Simulation summary

Formula  Symmetry  Case  Functional  Result  experiment
rock-salt ZrN  Fm-3m  -  r2SCAN meta-GGA  atomic volume 12 Å³ per atom  volume 11.99 Å³/atom (diffraction)
K2CuNbSe4  Fddd  temperature: 300, mass of: K, mass: 85.5  Boltzmann equation in r2SCAN, with K's mass set to 85.5  coherence fraction κC/(κP + κC) at room temperature from r2SCAN BTE calculations with one element's mass modified 28.11 %; four-phonon contribution to the total scattering rate of heat-carrying phonons at room temperature with one element's mass modified (BTE, r2SCAN) 24.2 %; mean free path Λ50 at which the normalized cumulative κ_lat reaches 0.5 (r²SCAN BTE, one element's mass modified, T = 300 K) 2.7 nm; lattice thermal conductivity along the a axis at room temperature from the Boltzmann transport equation in r2SCAN with the atomic mass of one element changed 0.82 W/mK; κL along b at room temperature (r2SCAN, phonon BTE, modified mass for one element) 0.31 W/mK; c-axis lattice thermal conductivity at room temperature from the Boltzmann transport equation in r2SCAN with the atomic mass of one element altered 0.23 W/mK  -
Mg8V5O16  C2/m  -  r2SCAN+U  ρ 4.03 g/cm³; energy above the lowest-energy combination of other phases 104 meV per atom  -
Ca5(AsO4)3F  P63/m  -  G0W0 with spin-orbit coupling  calculated band gap Eg 7.5 eV  -
CsAgCu2Cl4  I222  -  r2SCAN+rVV10  atomic volume 27 Å³ per atom  -
Sc2CoCuSn2 (01-12) surface  P3m1  no spin  DFT (PBEsol)  surface energy σ 1.3 J/m²  -
Na3CuTe2  Pnma  -  r2SCAN+rVV10  ρ 4.04 g/cm³; energy above the lowest-energy combination of other phases 43 meV per atom; atomisation energy per atom 2.90 eV/atom  -
ordered Ga0.5Al0.5Sb  P-4m2  -  r2SCAN meta-GGA  maximum thickness-mode coupling k_t² for longitudinal bulk acoustic waves 0.3 %; d33,max 2.4 pC/N; highest longitudinal piezoelectric stress constant 0.20 C/m2; maximum e31,f 0.18 C/m2; maximum piezoelectric voltage constant g33 19.3 mV m/N; maximum piezoelectric energy-harvesting FOM (e31,f)²/(ε_0ε_r) 0.3 GPa  -